Task: estimate the PBE result for Cu6SeS5 (space group P3m1) (+1.5% shear strain between [0001] and [1-100]).
Answer: average DOS within approximately ±0.4 eV of the Fermi level 0.310 states/eV per atom

Task: estimate the GFN1-xTB (tight binding) result for NbMo3S7Se (space group No. 156) (+1% (0001) biaxial strain, out-of-plane dimension fixed) (remark: doubtful: it relaxed to a cell whose proportions differ from the given one's by over 8%).
Answer: average DOS within approximately ±0.4 eV of the Fermi level 0.263 states/eV per atom, strain-induced change in total energy 2.023 meV atom⁻¹ and mean in-plane stress σ_∥ (positive = tensile) 1.688 GPa

Q: What does LAK give for Ta3AlC2 MAX phase (biaxially strained by -2.25% in the (0001) plane)?
A: The average DOS within approximately ±0.4 eV of the Fermi level is 0.128 states/eV per atom.

Q: What does r²SCAN give for Mo3WSi8 (space group No. 71) (biaxially strained by +1% in the (010) plane)?
A: The average DOS within approximately ±0.4 eV of the Fermi level is 0.092 states/eV per atom, the strain-induced change in total energy is 4.018 meV atom⁻¹ and the mean in-plane stress σ_∥ (positive = tensile) is 4.904 GPa.

Q: What does r2SCAN+rVV10 give for Sn4Si4C5Ge3 (space group No. 156) (under 1.5 GPa)?
A: The average DOS within approximately ±0.4 eV of the Fermi level is 0.130 states/eV per atom.

Task: estimate the LDA result for Fe (space group I-43m).
Answer: average DOS within approximately ±0.4 eV of the Fermi level 1.556 states/eV per atom, spin polarisation near the Fermi level 3.57 % and highest spin magnetic moment among all atomic sites 1.912 μ_B
As measured, Fe (γ (fcc)) has an ordered moment of 0.7 μB (for Fe, precipitates in fcc copper, 1.5-4.6 K, neutron diffraction).

Q: What does PBEsol give for Li4NbAg3O8 (space group No. 12) (in the unit cell of Li4NbCu3O8) (remark: doubtful)?
A: The average DOS within approximately ±0.4 eV of the Fermi level is 0.366 states/eV per atom.

Task: estimate the r²SCAN result for VNbN2 (space group No. 156) (under 10 GPa).
Answer: average DOS within approximately ±0.4 eV of the Fermi level 0.547 states/eV per atom

Task: estimate the PBE result for Pt2NiAg2Cu7 (space group Pmmm) (-2.4% biaxial strain in the (001) plane).
Answer: average DOS within approximately ±0.4 eV of the Fermi level 0.461 states/eV per atom, strain-induced change in total energy 6.864 meV atom⁻¹ and mean in-plane stress σ_∥ (positive = tensile) -3.693 GPa

Task: estimate the SCAN result for Ti2NbVS8 (space group No. 47) (+4.5% shear deformation between [010] and [100]).
Answer: average DOS within approximately ±0.4 eV of the Fermi level 0.367 states/eV per atom, spin polarisation near the Fermi level 49.75 % and highest spin magnetic moment among all atomic sites 1.421 μ_B

Q: What does PBEsol give for TiHf2NbO8 (space group No. 3) (remark: doubtful: the average over energy may be far from the value at the Fermi level itself, and can even change the other way)?
A: The average DOS within approximately ±0.4 eV of the Fermi level is 0.329 states/eV per atom and the spin polarisation near the Fermi level is 52.52 %.

Task: estimate the r²SCAN result for LiHgC12 (space group No. 191) (remark: doubtful: it relaxed to a cell whose proportions differ from the given one's by over 8%).
Answer: average DOS within approximately ±0.4 eV of the Fermi level 0.126 states/eV per atom

Task: estimate the PBEsol result for La3FeAl2O9 (space group No. 123) (+2% (110) biaxial strain, out-of-plane dimension fixed).
Answer: average DOS within approximately ±0.4 eV of the Fermi level 0.191 states/eV per atom, spin polarisation near the Fermi level -56.22 %, strain-induced change in total energy 12.27 meV atom⁻¹ and mean in-plane stress σ_∥ (positive = tensile) 9.099 GPa

Task: estimate the r²SCAN result for Ca3Au8 (space group No. 229) (under 3 GPa).
Answer: average DOS within approximately ±0.4 eV of the Fermi level 0.382 states/eV per atom

Q: What does PBE give for HfZrN2 (space group No. 164) (ordered, space group P-3m1, 38% unlike pairs)?
A: The average DOS within approximately ±0.4 eV of the Fermi level is 0.264 states/eV per atom and the E − E(P3m1 ordering) is 0.065 meV atom⁻¹.

Q: What does PBE give for GaVC2 (space group No. 156) (biaxially strained by +2% in the (0001) plane) (remark: doubtful: the average over energy may be far from the value at the Fermi level itself, and can even change the other way)?
A: The average DOS within approximately ±0.4 eV of the Fermi level is 0.371 states/eV per atom.

Task: estimate the LDA result for LiMnAs (space group No. 129).
Answer: average DOS within approximately ±0.4 eV of the Fermi level 0.345 states/eV per atom and highest spin magnetic moment among all atomic sites 3.206 μ_B
Experiment gives LiMnAs (P4/nmm) an ordered moment of 3.72 μB (for Mn, at 1.6 K, by neutron diffraction, on a powder).

Task: estimate the PBE result for TiTaNb5N7 (space group I4mm) (at 8 GPa).
Answer: average DOS within approximately ±0.4 eV of the Fermi level 0.436 states/eV per atom

Q: What does PBE+D3(BJ) give for TaWSe4 (space group No. 164) (+1.6% uniaxial deformation along [1-100])?
A: The average DOS within approximately ±0.4 eV of the Fermi level is 0.352 states/eV per atom, the strain-induced change in total energy is 2.580 meV atom⁻¹ and the uniaxial stress (tension positive) is 2.548 GPa.

Task: estimate the AM05 result for TaNbMo2C2 (space group P3m1) (P3m1 order with 10% unlike pairs).
Answer: average DOS within approximately ±0.4 eV of the Fermi level 0.410 states/eV per atom

Q: What does PBEsol give for PtV (space group P4/mmm) (on the lattice of PtMn)?
A: The average DOS within approximately ±0.4 eV of the Fermi level is 0.981 states/eV per atom.

Q: What does r2SCAN+D3(BJ) give for In3N2P (space group No. 156)?
A: The average DOS within approximately ±0.4 eV of the Fermi level is 0.084 states/eV per atom.

Task: estimate the optB88-vdW result for TaRu6N7 (space group No. 148) (in the unit cell of TaNb6N7) (remark: doubtful: the average over energy may be far from the value at the Fermi level itself, and can even change the other way).
Answer: average DOS within approximately ±0.4 eV of the Fermi level 0.478 states/eV per atom

Q: What does PBE+D3(BJ) give for Mo3SnS8 (space group Pmm2) (+2.4% biaxial strain in the (010) plane, other dimensions held) (remark: doubtful: the average over energy may be far from the value at the Fermi level itself, and can even change the other way)?
A: The average DOS within approximately ±0.4 eV of the Fermi level is 0.223 states/eV per atom.